Simulation summary

[PBEsol] Cs4F2ICl (space group P4/mnc, #128): density = 4.243 g/cm³, mean distance to the nearest neighbour = 3.066 Å, lattice constant a = 8.412 Å, lattice constant c = 8.097 Å
[RPBE] ordered Hf0.5Ti0.5O2 (space group Pnc2, #30), -1.2% biaxial strain parallel to (001): energy relative to the unstrained cell = 3.714 meV/atom, mean in-plane stress, positive in tension = -3.912 GPa
[PBE] lanthanum chromium triantimonide (space group Pbcm, #57): calculated band gap = 0.00 eV; vs measured: band gap 0 eV (metallic, no gap)
[PBEsol] AuAlS3 (space group Cc, #9): volume = 19.4 Å³/atom